TiTaSi2 (Immm), (100)-oriented surface, film thickness 3.6 Å by GGA-PBE → work function 3.66 eV
face-centered cubic technetium, (001)-oriented surface, film thickness 11.6 Å by PBE+rVV10L → work function 4.61 eV [experiment: Tc (P63/mmc): work function 4.58 eV (polycrystal)]
FeCo2 (P-3m1), (0001)-oriented surface, film thickness 18.5 Å by rSCAN → work function 5.16 eV
B20 cobalt monosilicide (P213), (001)-oriented surface, film thickness 13.2 Å by optB86b-vdW → work function 4.72 eV [experiment: CoSi (P213): work function 4.87 eV (polycrystal)]
boron monoarsenide (BAs), (110)-oriented slab, thickness ~14 Å, Sb replacing the outermost As atoms by GGA-PBEsol → work function 4.44 eV
dicalcium cuprate (Ca2CuO3), (001)-oriented slab, thickness ~12 Å, Sr replacing the outermost Ca atoms by GGA-PBEsol → work function 2.08 eV
LiCaMg2 (P4/mmm), (110)-oriented surface, film thickness 5.1 Å by GGA-PBEsol → work function 2.08 eV
Mg6SiSn2 (Immm), (001)-oriented surface, film thickness 7.0 Å by DFT-LDA (remark: doubtful) → work function 4.36 eV
chalcopyrite zinc tin antimonide, (110)-oriented surface, film thickness 6.7 Å by PBE+D3 → work function 4.52 eV
titanium (Ti) (Fm-3m), (110)-oriented surface, film thickness 8.6 Å by r²SCAN → work function 3.27 eV [experiment: Ti (P63/mmc): work function 4.33 eV (approximate)]
barium monosilicide (BaSi) (Cmcm), (001)-oriented surface, film thickness 22.5 Å by rSCAN → work function 2.45 eV
PdAu (P4/nmm), (110)-oriented surface, film thickness 4.0 Å by GGA-PBE → work function 5.35 eV
AuAgZn2 (Fm-3m), (110) surface, 8.8 Å film by WC → work function 4.81 eV
RhCo (P-6m2), (11-20)-oriented surface, film thickness 5.3 Å by GGA-PBE → work function 4.52 eV
SrAl2Si2, (11-20)-oriented slab, ~8 Å thick, indexed on the ordered crystal's axes, outermost Sr replaced by Y by HSE03 (remark: doubtful: this k-mesh is coarse for a metal) → work function 3.74 eV
Ni2GeSi (Pmn21), (100) surface, 10.2 Å film by optB88-vdW → work function 4.65 eV
HfNi3 (P63/mmc), (0001)-oriented surface, film thickness 10.7 Å by RPBE → work function 4.17 eV
B20 osmium monosilicide, (001)-oriented surface, film thickness 9.6 Å by TPSS → work function 4.85 eV
TiNbCN (R3m), (11-20)-oriented surface, film thickness 6.1 Å by r²SCAN → work function 3.68 eV
nickel monoaluminide (NiAl) (R-3m), (11-20)-oriented surface, film thickness 6.8 Å by r²SCAN → work function 4.37 eV [experiment: NiAl (CsCl structure (B2), Pm-3m): work function 4.81 eV ((110) face, photoemission low-energy cutoff)]
TiVGe2Si2 (C2), (100)-oriented surface, film thickness 8.3 Å by revPBE → work function 4.02 eV
BiSbTe3, neutral antisite Bi on the Te sublattice (Bi_Te) (next to 2 Bi and 1 Sb) in a sheet, periodic cell with 20 atoms by PBE+D3(BJ) (remark: doubtful) → work function 5.14 eV
Ca3MnO4 (C2/m), (010) surface, 5.0 Å film by GGA-PBEsol → work function 2.39 eV
BaPSe3 (P21/c), (010)-oriented surface, film thickness 16.3 Å by GGA-PBE → work function 4.31 eV